Q: What does PBE give for Co1 Si1 Ti1 (space group Pnma)?
A: The unit cell dimension a is 6.121 Å, the lattice parameter b is 3.710 Å and the c-axis length is 6.890 Å.
Experimentally, it has a = 6.1 Å (powder, Guinier X-ray diffraction, on the paper's own axes).

Q: What does PBEsol give for Hg2SeTe (space group R3m) (at 3 GPa)?
A: The unit cell dimension a is 4.395 Å, the c-axis length is 21.54 Å, the D_calc is 8.402 g/cm^3 and the mean nearest-neighbour distance is 2.651 Å.

Task: estimate the PBE result for Ge1 O6 Sn1 Zn2 (space group R3).
Answer: unit cell dimension a 5.215 Å, c-axis length 14.09 Å, D_calc 6.276 g/cm^3, mean nearest-neighbour distance 1.972 Å, shortest center-to-vertex distance in the O coordination polyhedron 1.908 Å and longest center-to-vertex distance in the O coordination polyhedron 2.281 Å

Task: estimate the r²SCAN result for Ca1 Ge2 Pd2 (space group I4/mmm) (+3% biaxial strain parallel to (001)).
Answer: unit cell dimension a 4.418 Å, c-axis length 9.845 Å, D_calc 6.883 g/cm^3, mean nearest-neighbour distance 2.673 Å, shortest center-to-vertex distance in the Ge coordination polyhedron 2.514 Å and longest center-to-vertex distance in the Ge coordination polyhedron 2.516 Å
When unstrained Ca1 Ge2 Pd2 (ThCr2Si2-type tetragonal, I4/mmm) is measured, a = 4.322, c = 9.967 Å (300 K, powder XRD).

Task: estimate the PBE result for Al7 Dy1 Fe5 (space group Imm2).
Answer: unit cell dimension a 5.012 Å, lattice parameter b 8.654 Å and c-axis length 8.645 Å

Task: estimate the r²SCAN result for Pt3Ni4Ge3Si (space group P3m1) (+1.6% biaxial strain in the (0001) plane).
Answer: unit cell dimension a 3.961 Å, D_calc 11.27 g/cm^3, mean nearest-neighbour distance 2.426 Å, shortest center-to-vertex distance in the Ni coordination polyhedron 2.305 Å and longest center-to-vertex distance in the Ni coordination polyhedron 2.830 Å

Q: What does PBE give for Cu3 Pd3 Sn2 (space group R-3m)?
A: The unit cell dimension a is 4.479 Å, the c-axis length is 21.80 Å, the D_calc is 9.828 g/cm^3 and the mean nearest-neighbour distance is 2.658 Å.

Q: What does PBEsol give for Ge3 Si1 (space group P3m1) (uniaxial strain ∥ [11-20]: +3.6%)?
A: The unit cell dimension a is 3.965 Å, the c-axis length is 19.51 Å, the D_calc is 4.511 g/cm^3, the mean nearest-neighbour distance is 2.427 Å, the shortest center-to-vertex distance in the Ge coordination polyhedron is 2.420 Å and the longest center-to-vertex distance in the Ge coordination polyhedron is 2.477 Å.